Calculations on monoclinic ordered Hf0.5Ti0.5Si1.5Ge0.5 [Cm] with r²SCAN yield a volume per atom of 16 Å3/atom.

With PBE, we obtain for tetragonal NaGdGa6 [P4/mmm] a magnetic moment of 0.9 μB per atom.

With PBEsol, we obtain for rhombohedral ordered Ge0.125Si0.875 [R3m] a volume per atom of 20 Å3/atom.

Calculations on TaNbAsP [Imm2] with LAK yield an electronic DOS in a window of about ±0.2 eV centered on the Fermi energy of 0.150 states/eV per atom.

With PET-OMAD-S+D3(BJ) (machine-learned potential), we obtain for wurtzite CdSe [P63mc] a volume per atom of 27 Å3/atom. Measurements on it find a volume of 28.05 Å³/atom (diffraction).

Calculations on cubic MgAl [Fd-3m] with rSCAN yield an electronic DOS in a window of about ±0.4 eV centered on the Fermi energy of 0.441 states/eV per atom.

With PBE, we obtain for monoclinic FeZn5O6 [Cm] a largest single-site spin moment (m_max) of 3.288 μ_B.

Calculations on orthorhombic PbSO4 [Pmn2_1] with HSE06@PBE yield a computed minimum direct band gap of 5.464 eV.

Calculations on hexagonal RuNb2N3 [P-62m] with PET-OMAD-S (machine-learned potential) yield a ΔH_f of -0.5 eV atom⁻¹.

With PBE, we obtain for Ge3Si5C4 [Pm] (-1.2% biaxial strain in the (100) plane) a volume per atom of 14 Å3/atom.

Calculations on trigonal Ca3Fe2Ge4O14 [P321] with r²SCAN yield a magnetic moment of 0.0 μB per atom.

With PBE+D4, we obtain for orthorhombic Sb2SSeI2 [Pmn2_1] (-2.4% uniaxial strain parallel to [010]) a CBM effective mass of 0.32 mₑ.

With rSCAN, we obtain for orthorhombic Mg2Cd3ZnTe6 [C222] a computed minimum direct band gap of 1.757 eV.

With PET-OMat-S (machine-learned potential), we obtain for Au2InSn [P4/mmm] (remark: doubtful: it relaxed to a cell whose proportions differ from the given one's by over 8%) a ΔH_f of -0.1 eV atom⁻¹.

With PBE, we obtain for an atomically thin sheet of InSe (in-plane uniaxial ε = +2.4%, ⊥ shortest lattice translation) (remark: doubtful) an orientationally averaged effective hole mass (harmonic average) of 2.970 mₑ.

With r2SCAN+D3(BJ), we obtain for orthorhombic Al3B5N8 [Amm2] (pressure: 6 GPa) a computed band gap of 3.2 eV.

With PBEsol, we obtain for Pt3Ni3GeSi2 [I-4m2] (+1.5% biaxial strain in the (001) plane, other dimensions held) an electronic DOS in a window of about ±0.2 eV centered on the Fermi energy of 0.355 states/eV per atom, an energy difference ΔE with respect to the unstrained lattice of 8.494 meV per atom and an average in-plane stress (tensile positive) of 6.148 GPa.

With PBE+U, we obtain for monoclinic Ni2Te3O8 [C2/c] a volume per atom of 15 Å3/atom.

With MACE-MPA-0 (machine-learned potential), we obtain for tetragonal La2Ba2CuO6 [I4/mmm] a C44 of 37.66 GPa, a ν_H of 0.300, a speed of sound (longitudinal, polycrystalline) of 4.932 km s⁻¹, a v_t (polycrystal) of 2.637 km s⁻¹ and a Debye temperature from elastic wave velocities of 339.0 K.

With PBE, we obtain for rhombohedral ordered In0.4Ga0.6Sb [R3m] ((0001)-plane biaxial strain: +2%) an a-axis length of 4.608 Å, a lattice parameter c of 54.79 Å, a crystal density of 5.180 g cm⁻³, a ⟨d_NN⟩ of 2.744 Å, a minimum first-shell coordination distance d_min of Ga of 2.695 Å and a distance from Ga to its farthest first-shell neighbor of 2.783 Å.

With PET-OMat-S (machine-learned potential), we obtain for tetragonal ZrMnC [I-4m2] a C44 of 53.38 GPa.

Calculations on rock-salt SnS [Fm-3m] (pressure: 2 GPa) with PET-MAD-S 1.6 (machine-learned potential) yield a volume per atom of 24 Å3/atom. In the lab, SnS (Fm-3m) at ambient pressure shows a volume of 24.39 Å³/atom (diffraction).

Calculations on orthorhombic LiTa2O5 [Cmcm] with RPBE (remark: doubtful: it includes the strain energy of another functional's geometry) yield a ΔH_f of -2.3 eV atom⁻¹.

With PBE, we obtain for orthorhombic TiWGe2Si2 [Amm2] a ΔH_f of -0.2 eV atom⁻¹.